## K$_{2}$PdH$_{4}$ [I4/mmm, No. 139]
HSE results
calculated minimum direct band gap: 3.91 eV

## RhIrO$_{4}$ [P2$_{1}$/c, No. 14]
r²SCAN results
energy above the lowest-energy combination of other phases: 6 meV/atom
DOS at E$_{F}$: 0.53 per eV per atom

## RbPtBi [P2$_{1}$/m, No. 11], no spin
r²SCAN results
heat of formation: -0.36 eV per atom

## beta-ReCl$_{4}$
r²SCAN results
largest atomic magnetic moment: 1.29 Bohr magnetons
saturation magnetic polarisation J$_{s}$: 0.00 T
energy of the lowest non-ferromagnetic order relative to the ferromagnetic state: -57 meV per magnetic atom

## monoclinic double perovskite Sr$_{2}$InNbO$_{6}$
r2SCANh results
calculated minimum direct band gap: 5.29 eV
density: 5.97 g cm⁻³
energy above the lowest-energy combination of other phases: -35 meV/atom

## TiFeSi [Ima2, No. 46], no spin
r²SCAN results
heat of formation: -0.58 eV per atom

## KBaVP2 [C2/m]
r²SCAN results
calculated energy band gap: 0.19 eV

## SrFeO3 [R-3m]
r²SCAN results
density: 5.45 g cm⁻³
cohesive energy E$_{c}$: 5.24 eV per atom
measured: SrFeO3 (perovskite, Pm-3m): density 5.488 g/cm³ (from unit-cell volume)

## LuRh$_{4}$Al$_{3}$ [Cmmm, No. 65]
r²SCAN results
volume: 14.5 A^3/atom

## KTiO(BO$_{3}$) [P3, No. 143]
GGA-PBE results
volume: 13.7 A^3/atom

## TaSbO3 [F-43m]
a Pourbaix diagram (r2SCAN+D4, with tabulated energies of ions and oxides) results
highest atomic fraction in aqueous or gaseous species (excluding O and H atoms) at pH 1 over the potential range −0.7 to 0.7 V: 50 %
Pilling–Bedworth ratio for the O-containing solids formed at the material's least stable point from −0.7 to 0.7 V at pH 1: 0.0
worst-case Pourbaix instability (pH = 1, E = −0.7 to 0.7 V): 0.59 eV per atom

## Hf$_{2}$TiB$_{6}$ [P6$_{3}$/mmc, No. 194]
r²SCAN results
B$_{0}$: 255 GPa

## TiCoGe [Pnma]
r²SCAN results
B$_{0}$: 158 GPa

## K$_{2}$MnO$_{2}$ [Immm, No. 71]
HSE results
net magnetic moment μ: 0.00 μB/atom

## MnRhAs [P-62m]
r²SCAN results
largest atomic magnetic moment: 3.94 Bohr magnetons
saturation magnetic polarisation J$_{s}$: 0.00 T
unsigned degree of spin polarisation at E$_{F}$: 0.0 %
energy of the lowest non-ferromagnetic order relative to the ferromagnetic state: -15 meV per magnetic atom
measured: ordered moment 3.55 μB (hexagonal Fe2P-type, for Mn, 6 K, neutron diffraction)

## Cs$_{4}$Fe$_{2}$O$_{3}$Se$_{2}$ [P-3m1, No. 164]
r2SCAN+rVV10 results
density: 4.60 g cm⁻³
cohesive energy E$_{c}$: 3.99 eV per atom